Calculations on ordered Ge0.1Si0.9 (I-4) with PBE0@PBE yield a theoretical largest gap near EF of 1.713 eV and a theoretical HOMO-LUMO gap of 1.713 eV. Measurements on undoped Na2MoO4 (Fd-3m) find an optical gap of 4.57 eV (absorption edge from [F(R)hv]^2 plot, UV-Vis diffuse reflectance). Calculations on Li substituting for Na in Na2MoO4 (I41/amd) (1 in 8) with HSE06@PBE yield a theoretical largest gap near EF of 6.236 eV and a theoretical HOMO-LUMO gap of 6.236 eV. Calculations on C substituting for N (next to 3 Ga and 1 Sc) in Ga2ScN3 (P63mc) (1 in 24) with DFT-r2SCAN yield a theoretical largest gap near EF of 1.227 eV and a theoretical HOMO-LUMO gap of 0.709 eV. Calculations on a Co atom occupying an Al lattice site in scandium aluminate (ScAlO3) (R3c) (25% Co) with HSEsol (remark: doubtful) yield a theoretical largest gap near EF of 4.386 eV. Calculations on a neutral Al-on-In antisite in ordered In0.5Al0.5P0.5Sb0.5 (P3m1) (36-atom cell) with PBE0 yield a theoretical largest gap near EF of 1.627 eV and a theoretical HOMO-LUMO gap of 1.627 eV. With DFT-PBEsol, we obtain for Si substituting for Ga (site 3 of 3) in Ga5AlP6 (Cm) (6.67% Si) a theoretical largest gap near EF of 1.364 eV and a theoretical HOMO-LUMO gap of 0.000 eV. In the lab, W0.5Mo0.5Se2 (monolayer, P63/mmc) shows an optical gap of 1.65 eV (monolayer, 12 K, photoluminescence). Calculations on a neutral native Se interstitial in ordered W0.5Mo0.5Se2 (C2/m) (24-atom cell) with r2SCAN+rVV10 (remark: doubtful: the cells may differ in a second way, such as a distortion that only some of them made, so their differences needn't come from the stated change) yield a theoretical largest gap near EF of 0.714 eV and a theoretical HOMO-LUMO gap of 0.714 eV. Measurements on undoped MoSe2 (2H, P63/mmc) find a band gap of 1.1 eV (indirect). With DFT (LDA), we obtain for the neutral Li interstitial in 2H-molybdenum diselenide (24-atom cell) a theoretical largest gap near EF of 0.594 eV and a theoretical HOMO-LUMO gap of 0.000 eV.